hybrid DFT (HSE06) gives a neutral Sc-on-Al antisite in Ga3ScAl2N6 (space group P31m) (36-atom cell) a calculated widest gap near the Fermi level of 3.965 eV and a calculated gap between filled and empty levels of 3.965 eV. In the lab, Mg0.25Zn0.75O (alloy, wurtzite, P63mc) shows a band gap of 3.8 eV (film, 300 K, optical absorption). DFT (r2SCAN) gives MgZn3O4 (space group Pm-3m) a calculated widest gap near the Fermi level of 1.840 eV and a calculated gap between filled and empty levels of 1.840 eV.